wurtzite ZnS (space group P63mc) by DFT-LDA → heat of formation -0.9 eV per atom; vs lab value: ZnS (F-43m): formation enthalpy -206.1 kJ/mol
Zn₂Sn₂AsP₃ (space group C2) by r2SCAN meta-GGA → heat of formation -0.3 eV per atom
Ti₂GeO₆ (space group C222) by SevenNet-l3i5+D3(BJ) (machine-learned potential) → heat of formation -2.5 eV per atom
Pt₂GeSi (space group Pmn2₁) by SevenNet-l3i5 (machine-learned potential) → heat of formation -0.6 eV per atom
chalcopyrite magnesium silicon arsenide by DFT-LDA → heat of formation -0.3 eV per atom
Li-Au-Ga compound Li₂AuGa (space group F4̄3m) by PET-OMat-S (machine-learned potential) → heat of formation -0.5 eV per atom
HfZrTaSe6 (space group Cm), sheet, 1 layer by PET-OMAD-S (machine-learned potential) (remark: doubtful: it includes the strain energy of another functional's geometry) → heat of formation -1.1 eV per atom
MoSTe (space group P3̄m1) by LAK (remark: doubtful: it includes the strain energy of another functional's geometry) → heat of formation -0.5 eV per atom
Re3WS6Se2 (space group P3m1) by DFT (PBE) (remark: doubtful: it includes the strain energy of another functional's geometry) → heat of formation -0.3 eV per atom
iron nickel arsenide Fe₃NiAs₂ (space group Pmn2₁) by r2SCAN meta-GGA (remark: doubtful: it includes the strain energy of another functional's geometry) → heat of formation 0.0 eV per atom
InGaAl2N4 (space group Pm) by DFT-LDA (remark: doubtful: it includes the strain energy of another functional's geometry) → heat of formation -1.2 eV per atom
SnGeSe₄ (space group P2/m), 2D slab, 1 layer by PBE+D3(BJ) → heat of formation -0.2 eV per atom
InBP₂ (space group R3m) by revPBE (remark: doubtful: it includes the strain energy of another functional's geometry) → heat of formation 0.1 eV per atom
aluminum indium gallium antimonide Al₂InGaSb₄ (space group P4̄2m) by PET-OMat-S (machine-learned potential) → heat of formation -0.1 eV per atom
Rh-Cu-Al compound RhCuAl₄ (space group I422) by DFT (PBEsol) (remark: doubtful: it includes the strain energy of another functional's geometry) → heat of formation -0.4 eV per atom
Si₂COS (space group Cc) by DFT (PBE) → heat of formation -0.8 eV per atom
indium gallium sulfide InGaS₂ (space group R3m), 2D slab, 1 layer by PBE+D3(BJ) → heat of formation -0.6 eV per atom
orthorhombic diantimony triselenide by DFT-LDA → heat of formation -0.2 eV per atom; vs lab value: formation enthalpy -128 kJ/mol (at 298.15 K, by direct synthesis calorimetry)
SnSb2Te4 (space group R-3m) by LAK (remark: doubtful: it includes the strain energy of another functional's geometry) → heat of formation -0.1 eV per atom; vs lab value: formation enthalpy -140.4 kJ/mol (298 K, EMF)
tungsten molybdenum silicide W₂MoSi₆ (space group C222) by r²SCAN+rVV10 (remark: doubtful: it includes the strain energy of another functional's geometry) → heat of formation -0.3 eV per atom
cadmium zinc chloride CdZnCl₄ (space group C2/m), 2D slab, 1 layer by r²SCAN+D3(BJ) (remark: doubtful: it includes the strain energy of another functional's geometry) → heat of formation -1.3 eV per atom
cadmium magnesium zinc telluride Cd₂Mg₇ZnTe₁₀ (space group Pm) by DFT-LDA (remark: doubtful: it includes the strain energy of another functional's geometry) → heat of formation -0.7 eV per atom
arsenopyrite-type FeSbS by DFT (PBEsol) → heat of formation -0.5 eV per atom
boron nitride (space group Fmm2) by r²SCAN+rVV10 → heat of formation -1.4 eV per atom; vs lab value: BN (phase not stated): formation enthalpy -254.4 kJ/mol (298 K)
ZnCd3S3Se (space group Amm2) by RPBE (remark: doubtful: it includes the strain energy of another functional's geometry) → heat of formation -0.6 eV per atom
lutetium nickel borocarbide (space group I4/mmm) by PW91 (remark: doubtful: it includes the strain energy of another functional's geometry) → heat of formation -0.5 eV per atom
Mg4GeSiO8 (space group P3m1) by MACE-MPA-0 (machine-learned potential) → heat of formation -2.7 eV per atom
cadmium zinc chloride Cd₂ZnCl₆ (space group C2/m), 2D slab, 1 layer by PBE+D3(BJ) → heat of formation -1.1 eV per atom
MgO (space group Fm-3m) by SevenNet-l3i5+D3(BJ) (machine-learned potential) → heat of formation -2.8 eV per atom; vs lab value: formation enthalpy -601.6 kJ/mol
Sr-Pd-Pt compound Sr₂Pd₃Pt (space group R3̄m) by r²SCAN+rVV10 (remark: doubtful: it includes the strain energy of another functional's geometry) → heat of formation -0.7 eV per atom
scandium gallium oxide ScGaO₃ (space group R3̄) by DFT (PBE) (remark: doubtful: it includes the strain energy of another functional's geometry) → heat of formation -2.6 eV per atom
β-zinc pyrovanadate by DFT (PBE) (remark: doubtful: it relaxed to a cell whose proportions differ from the given one's by over 8%) → heat of formation -2.0 eV per atom